DFT results

crystal, space group, expt., theory, V/N [Å³ per atom]
antiperovskite Pr3InN, Pm-3m, volume 25.14 Å³/atom (diffraction), r2SCAN+rVV10, 26
Ba3Pd4Zn2In2, P-3m1, -, r2SCAN, 27
Co2Li3H9, P63/mmc, -, r2SCAN, 7
Cs3LaU2Se9, P-3m1, -, r2SCAN+rVV10, 34
Ga7Zn2Mg2, C2/m, -, r2SCAN, 18
C4H6FO6Tb, C2/m, "volume 10.01 Å³/atom (293 K, diffraction)", r2SCAN+rVV10, 9
PuCa6O8, Fm-3m, -, r2SCAN, 15
CuAg2F4, Cmmm, -, r2SCAN+U, 13
SnAuCaSr, F-43m, -, r2SCAN, 28
La2Cu2In3, C2/m, -, r2SCAN, 24
Sn4AgPd15, P4/mmm, -, r2SCAN, 16
Rb3MnH8, P63mc, -, r2SCAN, 16